Simulation summary

RuCu (space group P4mm, No. 99)
functional: DFT (PBEsol)
bulk modulus K: 230 GPa

WC-type vanadium(III) nitride (space group P-6m2, No. 187)
functional: r2SCAN meta-GGA
bulk modulus K: 356 GPa
lab value: VN (Fm-3m): bulk modulus 268 GPa (single crystal, film, Voigt-Reuss-Hill average of measured single-crystal elastic constants)

SnGeSi<sub>4</sub> (space group I-4m2, No. 119)
functional: GFN1-xTB (tight binding)
bulk modulus K: 79 GPa

K<sub>2</sub>CaCdSb<sub>2</sub> (space group P-4m2, No. 115)
functional: DFT (PBEsol)
bulk modulus K: 23 GPa

Ni<sub>2</sub>CuPb (space group I4/mmm, No. 139)
functional: DFT (PBEsol)
bulk modulus K: 154 GPa

LaNi<sub>2</sub>SbC (space group Cmcm, No. 63)
functional: DFT (PBEsol)
bulk modulus K: 115 GPa

AgCu<sub>2</sub>Al (space group Ama2, No. 40)
functional: PET-MAD-S 1.6 (machine-learned potential)
bulk modulus K: 122 GPa

Mn<sub>2</sub>PtPd (space group P4/mmm, No. 123)
functional: DFT (PBEsol)
remark: not the ground state
bulk modulus K: 166 GPa

Sc<sub>2</sub>PbSnO<sub>6</sub> (space group R3, No. 146)
functional: SevenNet-l3i5 (machine-learned potential)
bulk modulus K: 134 GPa

ZrHfS3Te (space group P3m1)
functional: rVV10
bulk modulus K: 35 GPa

Ca<sub>4</sub>GaSn (space group P4/mmm, No. 123)
functional: DFT (PBEsol)
bulk modulus K: 30 GPa

MgHfIr<sub>2</sub> (space group Fm-3m, No. 225)
functional: PET-OMAD-S (machine-learned potential)
bulk modulus K: 193 GPa

calcium ruthenium trioxide (space group Cmcm, No. 63)
functional: DFT (PBEsol)
bulk modulus K: 178 GPa

Mo<sub>4</sub>WRu (space group P4/mmm, No. 123)
functional: MACE-MPA-0 (machine-learned potential)
bulk modulus K: 289 GPa

gallium orthovanadate (space group I-4, No. 82)
functional: DFT (PBEsol)
bulk modulus K: 9 GPa

Ni<sub>3</sub>In<sub>2</sub>Te<sub>2</sub> (space group R-3m, No. 166)
functional: DFT (PBEsol)
bulk modulus K: 80 GPa

Zr<sub>8</sub>FeNiCo<sub>2</sub> (space group P422, No. 89)
functional: PET-OMat-S (machine-learned potential)
bulk modulus K: 112 GPa

HfMoS2Te2 (space group P-6m2)
functional: rVV10
bulk modulus K: 42 GPa

ZrNiSi (space group Pnma, No. 62)
functional: DFT (PBEsol)
bulk modulus K: 176 GPa

La2LuO3 (space group P-3m1)
functional: MACE-MPA-0 (machine-learned potential)
bulk modulus K: 128 GPa

chalcopyrite silver aluminium diselenide
functional: r2SCAN meta-GGA
bulk modulus K: 60 GPa

Cu2InAlSSe3 (space group P1)
functional: MACE-MPA-0+D3(BJ) (machine-learned potential)
bulk modulus K: 68 GPa

Au<sub>2</sub>BrI (space group P4<sub>2</sub>cm, No. 101)
functional: rVV10
bulk modulus K: 21 GPa

Sr2AgZn (space group Amm2)
functional: HSE06 hybrid DFT
bulk modulus K: 25 GPa

La<sub>2</sub>Ni<sub>3</sub>Ge (space group P-6m2, No. 187)
functional: DFT (PBEsol)
bulk modulus K: 97 GPa

TaNi<sub>6</sub>Cd (space group P4/mmm, No. 123)
functional: DFT (PBEsol)
bulk modulus K: 205 GPa

Hf<sub>2</sub>AgNi (space group Amm2, No. 38)
functional: SevenNet-0 (machine-learned potential)
bulk modulus K: 127 GPa

VPd<sub>5</sub> (space group Cmmm, No. 65)
functional: SevenNet-l3i5 (machine-learned potential)
bulk modulus K: 152 GPa

CdBeSSe (space group P3m1, No. 156)
functional: PET-OMat-S (machine-learned potential)
bulk modulus K: 59 GPa

ScRh<sub>3</sub>B<sub>2</sub> (space group P6/mmm, No. 191)
functional: PET-MAD-S 1.6 (machine-learned potential)
bulk modulus K: 219 GPa

SrPd<sub>2</sub>P<sub>4</sub> (space group I4/mmm, No. 139)
functional: DFT (PBEsol)
bulk modulus K: 105 GPa

Zr2WMo (space group P4mm)
functional: DFT (PBEsol)
bulk modulus K: 152 GPa